Simulation summary

Within DFT-PBEsol, CaLa3 (P-6m2, #187) is found to have an electronic DOS in a window of about ±0.2 eV centered on the Fermi energy of 1.649 states/eV per atom, a VRH shear modulus G of 12.81 GPa, an E_VRH of 32.89 GPa, a single-crystal elastic constant C11 of 45.76 GPa, a single-crystal elastic constant C12 of 18.16 GPa and a single-crystal elastic constant C13 of 11.36 GPa.
Ge5C3 (R3m, #160) was studied in DFT-HSE06, where its single-crystal elastic constant C33 equals 83.43 GPa, its single-crystal elastic constant C44 equals 1.78 GPa and its Poisson's ratio (Voigt–Reuss–Hill average) equals 0.312.
RbCdInI6 (P312) was studied in DFT-r2SCAN, where its crystal density equals 4.302 g/cm^3, its avg. NN distance r_NN equals 3.031 Å, its lattice constant a equals 7.632 Å, its c-axis lattice parameter equals 8.218 Å and its average nearest-neighbor distance at the 2-coordinate I site equals 2.972 Å.
InSiS3 (P-31m, #162) was studied in rVV10 (remark: without LO-TO splitting), where its highest Γ-point phonon frequency equals 555 1/cm.
Ti3Ni (P4/mmm, #123) was studied in rev-vdW-DF2, where its average volume per atom equals 14.9 A^3/atom.
Within PBEsol+DMFT, Hf4NiZn (Cmmm) is found to have a largest local d moment surviving at long times in the paramagnet of 0.083 Bohr magnetons, a maximum instantaneous local moment of a d shell of 1.027 Bohr magnetons and a QP mass enhancement of 1.057.
Within PET-OMat-S (machine-learned potential), BaPdH2 (R-3m, #166) is found to have an average volume per atom of 20.7 A^3/atom.
Within BEEF-vdW, rhombohedral molybdenum disulphide (ε_[11-20] = +3%, uniaxial) is found to have a lowest ω_opt(Γ) (< 0 if imaginary) of 267.8 1/cm.
Hf2ZrS2Se4 (C2/m) was studied in DFT-r2SCAN (remark: doubtful: it includes the strain energy of another functional's geometry), where its E_form equals -1.65 eV/atom.
Within vdW-DF3-opt2, KLiMgTe2 (P3m1, #156) is found to have a m_e* of 0.21 m₀.
Within r²SCAN+D3(BJ), GaVO4 (Cmcm) (remark: doubtful) is found to have a m_e* of 3.39 m₀.
Within HSE06+D3(BJ), ScSbSeTe2 (C2/m, #12) is found to have an E_form of -0.95 eV/atom.
Within DFT-r2SCAN, CsKHfF6 (P312) (remark: doubtful: two programs disagree under PBEsol; without LO-TO splitting) is found to have a highest Γ-point phonon frequency of 579 1/cm.
Within DFT-r2SCAN, MgZnTe2 (Pmc21) is found to have a crystal density of 4.591 g/cm^3, an avg. NN distance r_NN of 2.688 Å, a lattice constant a of 4.427 Å, a b of 7.727 Å, a c-axis lattice parameter of 7.294 Å and an average nearest-neighbor distance at the 4-coordinate Te site of 2.727 Å.
HfMoS4 (R3m, #160) was studied in rVV10, where its lowest ω_opt(Γ) (< 0 if imaginary) equals 25.12 1/cm.
Rh2PtCu3 (Amm2, #38) was studied in PET-MAD-S 1.6 (machine-learned potential), where its VRH shear modulus G equals 77.72 GPa, its E_VRH equals 204.8 GPa, its Poisson's ratio (Voigt–Reuss–Hill average) equals 0.318, its longitudinal wave velocity of the polycrystalline aggregate equals 4.816 km/s, its v_t (polycrystal) equals 2.489 km/s and its Debye temperature from elastic constants equals 352.4 K.
PtSi2 (Fm-3m, #225) was studied in DFT-PBEsol, where its electronic DOS in a window of about ±0.4 eV centered on the Fermi energy equals 0.314 states/eV per atom.
As measured, Hf2Si (I4/mcm) has a formation enthalpy of -190 kJ/mol, or -0.65 eV/atom (298 K). Within DFT-r2SCAN, Hf2Si (I4/mcm) is found to have an E_form of -0.79 eV/atom.
ordered Sc0.5In0.5WN3 (Pm, #6) (biaxial ε_∥ = -2%, (100) plane) was studied in DFT-HSE06, where its lattice constant a equals 5.419 Å, its b equals 3.424 Å, its c-axis lattice parameter equals 7.783 Å, its crystal density equals 7.325 g/cm^3, its avg. NN distance r_NN equals 1.902 Å and its shortest bond length from In to its first coordination sphere equals 2.124 Å.
RaCd2Sb2 (P-3m1) (on the lattice of RaCd2As2) was studied in DFT-HSE06 (remark: without LO-TO splitting), where its highest Γ-point phonon frequency equals 175 1/cm.
ordered MgZn0.25Cd0.75Ga (P-43m, #215) was studied in PET-OMAD-S (machine-learned potential), where its longitudinal wave velocity of the polycrystalline aggregate equals 3.549 km/s, its v_t (polycrystal) equals 1.539 km/s and its Debye temperature from elastic constants equals 187.0 K.
Within rVV10, ordered InSbS1.5Te1.5 (R-3m, #166) (remark: without LO-TO splitting) is found to have a highest Γ-point phonon frequency of 225 1/cm.
Ba2AuP (Fm-3m, #225) (biaxial ε_∥ = -0.75%, (111) plane) was studied in DFT-PBEsol (remark: doubtful), where its direction-averaged optical dielectric constant equals 20.26 and its direction-averaged n(0) equals 4.501.
Within evGW@r²SCAN, ordered CaInI2.5Cl0.5 (Amm2, #38) is found to have a calculated band gap E_g of 4.89 eV.
In the lab, unstrained SiC (24-layer polytype, R3m) shows a volume of 10.37 Å³/atom (diffraction). silicon carbide (SiC) (Imm2, #44) (biaxial ε_∥ = +3%, (001) plane) was studied in PET-OMat-S+D3(BJ) (machine-learned potential), where its average volume per atom equals 11.7 A^3/atom.
NbIr2Ga (I4/mmm) was studied in MACE-MPA-0 (machine-learned potential), where its lowest ω_opt(Γ) (< 0 if imaginary) equals 84.89 1/cm.
K3ZnF6 (P-1) (-1.5% biaxial strain in the (001) plane) was studied in DFT-PBEsol, where its lowest ω_opt(Γ) (< 0 if imaginary) equals 35.86 1/cm.
CaPdAl6 (P4/mmm, #123) was studied in DFT-HSE06, where its lowest ω_opt(Γ) (< 0 if imaginary) equals 107.8 1/cm.
Co5Pd (P-3m1, #164) (P = 5 GPa) was studied in CHGNet 0.3.0 (machine-learned potential), where its lowest ω_opt(Γ) (< 0 if imaginary) equals 26.01 1/cm.
Within DFT-HSE06, WC-type molybdenum monocarbide (+2% biaxial strain parallel to (0001), zero out-of-plane strain) (remark: without LO-TO splitting) is found to have a highest Γ-point phonon frequency of 590 1/cm.
Within DFT-HSE06, ordered CuInSe1.5S0.5 (C2, #5) (P = 4 GPa) is found to have an average volume per atom of 22.7 A^3/atom.
Within SCAN, BaMg6Al2 (P4/mmm) is found to have an E_form of -0.09 eV/atom.